Computed values

Formula & Symmetry & Case & lab value & Functional & Mean atomic volume [Å³ per atom] \\
\hline
HgPt2I6 & P-1 & no spin & - & r²SCAN+rVV10 & 36.2 \\
Ti6RuCu3 & P4/mmm & - & - & r²SCAN+rVV10 & 14.8 \\
Rb4BeP2 & C2/m & - & - & r²SCAN+rVV10 & 32.0 \\
NaV2F6 & P312 & - & - & r²SCAN+U & 12.9 \\
MnFe7C & I-4m2 & - & - & r²SCAN & 11.3 \\
Ba2CuFeO6 & P4/mmm & - & - & r²SCAN & 12.3 \\
MgNi(OH)6 & P1 & - & - & r²SCAN+U+rVV10 & 6.8 \\
Zn2MnPI3 & Pmmn & - & - & r²SCAN & 30.5 \\
Cs2HfO3 & Cmcm & - & - & r²SCAN+rVV10 & 21.0 \\
MoBr3 & R-3c & - & MoBr3 (Pmmn): volume = 28.53 Å³/atom (diffraction) & r²SCAN+rVV10 & 26.1 \\
B4P2O11 & C2 & - & - & r²SCAN & 14.9 \\
Ag3Au3Sb2S6 & P1 & - & - & r²SCAN+rVV10 & 22.2 \\
SrPbScOsO6 & Cm & - & - & r²SCAN & 12.9 \\
BaSr3O4 & Pm-3m & - & - & r²SCAN & 18.3 \\
CsB6S3 & R-3 & - & - & GGA-PBE & 13.8 \\
Be3Al4O9 & Cm & - & - & GGA-PBE & 8.5 \\
PH2Cl & P21 & - & - & r²SCAN+D4 & 17.0 \\
Cu3CoO6 & R-3 & - & - & r²SCAN+U & 9.6 \\
Li2LaCuAs2 & C2/m & - & - & GGA-PBE & 19.0 \\
Cu(NO3)2 & C2/c & - & Cu(NO3)2 (Pmn21): volume = 12.92 Å³/atom (diffraction) & r²SCAN+rVV10 & 13.8 \\
Li2SrSi2 & I4/mmm & - & - & r²SCAN & 21.4 \\
NaTaN2 & R-3m & - & - & r²SCAN+rVV10 & 11.8 \\
Ta4B15 & P-6m2 & - & - & r²SCAN & 8.3 \\
CsBaTe2 & C2/m & - & - & HSEsol & 48.5 \\